## ScYOSe₂ in P4/nmm
MACE-MPA-0 (machine-learned potential) results
cell volume per atom: 20.9 Å³/atom

## Pt₄MoW in P4/mmm
r2SCAN meta-GGA results
cell volume per atom: 15.3 Å³/atom

## MoNb in Fd-3m
DFT (PBEsol) results
cell volume per atom: 16.2 Å³/atom

## Y₄C₃ in I4̄3d
r2SCAN meta-GGA results
cell volume per atom: 17.5 Å³/atom

## ScMgB₄ in Pmma, 2:2 superlattice
DFT (PBEsol) results
cell volume per atom: 9.6 Å³/atom

## AlPd₂Y in P6₃/mmc
PET-OMat-S (machine-learned potential) results
cell volume per atom: 19.0 Å³/atom

## TiGeSi in Imm2
MACE-MPA-0 (machine-learned potential) results
remark: doubtful: it relaxed to a cell whose proportions differ from the given one's by over 8%
cell volume per atom: 15.3 Å³/atom

## HfRhPtAu in Pmmm
r²SCAN+SOC results
cell volume per atom: 16.1 Å³/atom

## Ba2CaB2S6 in C2/m
DFT (PBEsol) results
cell volume per atom: 23.2 Å³/atom

## zinc-blende ZnSe in F-43m, +1% uniaxial strain along [110]
DFT (PBEsol) results
cell volume per atom: 22.5 Å³/atom
expt.: unstrained ZnSe (F-43m): volume = 22.76 Å³/atom (diffraction)

## HfAg₂BaSeS₃ in P1
rev-vdW-DF2 results
cell volume per atom: 25.6 Å³/atom

## La₂O₂BrI in P4mm
HISS+SOC results
cell volume per atom: 25.4 Å³/atom